Calculated properties

Task: estimate the PBEsol result for BaP2B2O7 (R-3m).
Answer: zero-frequency electronic refractive index (directional average) 1.868 and linear birefringence (e-ray index minus o-ray index) -0.071

Q: What does PBEsol give for ZrPtPb (F-43m)?
A: The zero-frequency electronic refractive index (directional average) is 4.434 and the linear birefringence (e-ray index minus o-ray index) is 0.000.

Q: What does PBEsol give for LuSi2NbO8 (No. 119)?
A: The zero-frequency electronic refractive index (directional average) is 2.131 and the linear birefringence (e-ray index minus o-ray index) is 0.083.

Q: What does PBEsol give for Ba3Hf2TiO9 (No. 164)?
A: The zero-frequency electronic refractive index (directional average) is 2.299 and the linear birefringence (e-ray index minus o-ray index) is -0.005.

Task: estimate the PBEsol result for K2ZnO2 (I4/mmm).
Answer: zero-frequency electronic refractive index (directional average) 1.714 and linear birefringence (e-ray index minus o-ray index) 0.120

Task: estimate the PBEsol result for MgZn7S4Se4 (P3m1).
Answer: zero-frequency electronic refractive index (directional average) 2.530

Q: What does r²SCAN give for AgBSe2 (Cc) (at 4 GPa)?
A: The zero-frequency electronic refractive index (directional average) is 2.818.

Task: estimate the PBEsol result for CsNaCdS2 (I-4m2).
Answer: zero-frequency electronic refractive index (directional average) 2.185

Task: estimate the PBEsol result for BaSrTe2 (No. 123) (2 GPa).
Answer: zero-frequency electronic refractive index (directional average) 2.558

In experiments on Zn2SiO4 (rhombohedral, R-3), the size of the birefringence is 0.02. In experiments on Zn2SiO4 (willemite, R-3), the refractive index is 1.69 (at 589 nm, single value).
Task: estimate the PBEsol result for Zn2SiO4 (I-42m).
Answer: zero-frequency electronic refractive index (directional average) 1.813 and linear birefringence (e-ray index minus o-ray index) -0.009

Task: estimate the PBEsol result for CsKNa2Te2 (No. 164).
Answer: zero-frequency electronic refractive index (directional average) 2.109

Q: What does PBEsol give for Ga2CS (No. 115)?
A: The zero-frequency electronic refractive index (directional average) is 2.870.

In experiments on MgWO4 (P2/c), the refractive index is 1.988 (at 633 nm, least principal value, prism coupler).
Q: What does PBEsol give for magnesium wolframate (No. 63)?
A: The zero-frequency electronic refractive index (directional average) is 1.807.

Q: What does PBEsol give for RbLaO2 (No. 160)?
A: The zero-frequency electronic refractive index (directional average) is 1.965 and the linear birefringence (e-ray index minus o-ray index) is -0.139.

Task: estimate the PBEsol result for Sr2SeTe (No. 166).
Answer: zero-frequency electronic refractive index (directional average) 2.425 and linear birefringence (e-ray index minus o-ray index) -0.010

Q: What does PBEsol give for magnesium hafnate (No. 155)?
A: The zero-frequency electronic refractive index (directional average) is 2.005 and the linear birefringence (e-ray index minus o-ray index) is 0.104.

Task: estimate the PBEsol result for MgBe2Te3 (No. 9).
Answer: zero-frequency electronic refractive index (directional average) 2.646

Q: What does PBEsol give for SrMg5P4 (No. 164)?
A: The zero-frequency electronic refractive index (directional average) is 2.944.

Q: What does PBEsol give for LaInS2 (No. 166)?
A: The zero-frequency electronic refractive index (directional average) is 2.862.

Task: estimate the r²SCAN result for Ca2AgO6I (R3) (+3% uniaxial strain along [1-100]).
Answer: zero-frequency electronic refractive index (directional average) 1.942

Q: What does PBEsol give for CaAlPO (No. 186)?
A: The zero-frequency electronic refractive index (directional average) is 2.470 and the linear birefringence (e-ray index minus o-ray index) is -0.379.

Task: estimate the PBEsol result for ilmenite-type zinc metagermanate (+3% isotropic strain within the (11-20) plane).
Answer: zero-frequency electronic refractive index (directional average) 2.106

Q: What does PBEsol give for Pb2TeCl2 (No. 164)?
A: The zero-frequency electronic refractive index (directional average) is 2.987.

Q: What does PBEsol give for GeSn2SiO8 (Cmm2)?
A: The zero-frequency electronic refractive index (directional average) is 2.081.